DFT results

DFT-HSE06 run on MgO16P4Sn2Zn in C2/m, (001)-plane biaxial strain: +3%, cell clamped out of plane finished: theoretical band gap = 4.5 eV
M06-SX run on CdO4Zn3 in R-3m finished: theoretical band gap = 2.2 eV; vs experiment: CdO4Zn3 (alloy, P63mc): band gap 2.46 eV (film, near-band-edge luminescence)
optB86b-vdW run on PtNi7B4 in Cmm2 finished: theoretical band gap = 0.0 eV
mBEEF run on O2SiV in R-3m finished: theoretical band gap = 0.0 eV
MS0 run on C9H8BrNO2 in P-1 finished: theoretical band gap = 2.2 eV
HSEsol run on Os2SSb2Te in P-1, ε_[010] = -2.4%, uniaxial finished: theoretical band gap = 1.3 eV
SG4 run on Bi8O8STe3 in P4/mmm finished: theoretical band gap = 0.0 eV
B1WC run on GaLiS4Zn2 in I-42m, -0.8% equibiaxial strain in (100) finished: theoretical band gap = 3.6 eV
DFT-r2SCAN run on Cu6Hf2TaAs6 in P-31m, +3% biaxial strain in the (11-20) plane, other dimensions held finished: theoretical band gap = 0.0 eV
DFT-PBEsol run on GeMg4O5 in I4/mmm, at the lattice parameters of CdMg4O5 finished: theoretical band gap = 0.0 eV
DFT-HSE06 run on PtSe3Sn in C2/m, shear strain of +3.6% between the [100] and [010] directions finished: theoretical band gap = 1.6 eV
DFT-HSE06 run on PtN2 in Pa-3, +1.6% biaxial strain in the (001) plane finished: theoretical band gap = 2.3 eV
PBEsol+DMFT run on Ag2Co2Ir3 in Cm, +0.8% equibiaxial strain in (001) finished: theoretical band gap = 0.0 eV
DFT-r2SCAN run on Co4FeGa2Mn in R3m, +3.6% equibiaxial strain in (11-20) finished: theoretical band gap = 0.0 eV
HSEsol run on Ba2ScBiO6 in R-3 finished: theoretical band gap = 3.6 eV
DFT-r2SCAN run on AuIn4Pd5 in Immm finished: theoretical band gap = 0.0 eV
DFT-HSE06 run on Nb2O5 in C2/m, +3.38% shear strain between [100] and [010] finished: theoretical band gap = 4.1 eV; vs experiment: Nb2O5 (phase not stated): band gap 3.4 eV (n-type)
DFT-HSE06 run on MgP2Pb in I-42d, ε_[001] = +0.8%, uniaxial finished: theoretical band gap = 1.2 eV
r2SCAN+rVV10 run on C4HN5 in P21/c finished: theoretical band gap = 4.2 eV
DFT-HSE06 run on MnGeTe3 in R-3, spins alternating (0001) planes finished: theoretical band gap = 0.0 eV
WC run on Cd2Mg2Te5Zn in Imm2 finished: theoretical band gap = 1.4 eV
DFT-HSE06 run on CuMoO4-III (remark: not the ground state; doubtful) finished: theoretical band gap = 2.7 eV
GW (G0W0@PBE) run on wurtzite GeC in P63mc, -1.5% biaxial strain in the (0001) plane finished: theoretical band gap = 3.0 eV
GW (G0W0@r2SCAN) run on Ag2CuRbSe2 in C2/m finished: theoretical band gap = 2.6 eV